Crystal  Space group  Functional  Result  measured
Os  P63/mmc  PBE+D3  C33 872 GPa; C44 271 GPa; C66 272 GPa  C33 = 819.9 GPa (single crystal, 300 K), C44 = 259.2 GPa (single crystal, 300 K), C66 = 268 GPa (single crystal)
β-iron disilicide  -  vdW-DF2  atomic volume 13.3 Å³/atom  volume = 12.54 Å³/atom (diffraction)